Computed values

Crystal	Space group	System	Method	Remark	Result	lab value
ZnSiN$_{2}$	R$\bar{3}$m	-	DFT-PBE	-	compression modulus 230 GPa	-
PbZnSeTe	Fmmm	pressurized to 4 GPa	DFT (LDA)	-	computed E$_{g}$ 0.00 eV	-
scandium indium nitride Sc$_{2}$InN$_{3}$	P$\bar{3}$m1	pressurized to 3 GPa	MS2	-	computed E$_{g}$ 1.34 eV	-
rock salt NbC	Fm$\bar{3}$m	-	DFT (LDA)	-	density of states N(E) averaged over approximately E$_{F}$ ± 0.2 eV 0.353 states/eV per atom; mean Fermi speed 8.309 10⁵ m/s	-
manganese chloride MnCl$_{2}$	P$\bar{3}$m1	-	LDA+U	not the ground state	computed E$_{g}$ 2.99 eV	-
vacancy-ordered double perovskite Cs$_{2}$SnCl$_{6}$	-	+1% equibiaxial strain in (001)	DFT-PBE	-	atomic volume 34.7 Å3/atom	unstrained Cs2SnCl6 (Fm-3m): volume 30.97 Å³/atom (diffraction)
Ge$_{3}$Si$_{2}$C	I$\bar{4}$m2	-	DFT (LDA)	-	a-axis lattice constant 3.657 Å; lattice parameter c 15.69 Å; theoretical density 4.528 g/cm^3; ⟨d$_{NN}$⟩ 2.215 Å	-
CuAu-type GaInAs$_{2}$	-	pressurized to 1.5 GPa	MACE-MPA-0 (machine-learned potential)	-	atomic volume 26.1 Å3/atom	-
Nb$_{3}$Ga$_{2}$ intermetallic	P4/mbm	-	RPBE	-	density of states N(E) averaged over approximately E$_{F}$ ± 0.2 eV 0.414 states/eV per atom	-
BiSbSeTe2	-	sheet, +3% uniaxial strain along a shortest lattice vector, other dimensions held	DFT-PBE	-	computed E$_{g}$ 0.57 eV	-
Sr₂HfRuO₆	C2/m, monoclinic	+1% equibiaxial strain in (100)	DFT-PBEsol	-	atomic volume 12.9 Å3/atom	-
Zr$_{2}$HfGeSi$_{2}$N$_{8}$	Cm	-	DFT-PBE	-	average electron effective mass 0.42 m_e	-
CaF2-type CoSi$_{2}$	-	-0.8% equibiaxial strain in (001)	DFT-PBEsol	-	density of states N(E) averaged over approximately E$_{F}$ ± 0.2 eV 0.338 states/eV per atom; mean Fermi speed 7.536 10⁵ m/s; strain energy per atom 1.139 meV/atom; avg. in-plane stress (+ = tension) -1.832 GPa	-
GeSc$_{2}$Se$_{2}$Te$_{2}$	I$\bar{4}$m2	+2.25% [100] uniaxial strain	PET-OMAD-S (machine-learned potential)	-	atomic volume 26.0 Å3/atom	-
tetragonal BiOBr	P4/nmm	+1.5% strain along the [100] axis, no transverse cell relaxation	r²SCAN+D3(BJ)	-	frequency of the lowest Γ-point optical mode (negative values denote imaginary frequencies) 52.07 1/cm	-
Sc$_{3}$C$_{2}$I	P$\bar{3}$m1	lattice parameters set to Y$_{3}$C$_{2}$I values	DFT-PBE	-	average electron effective mass 0.74 m_e	-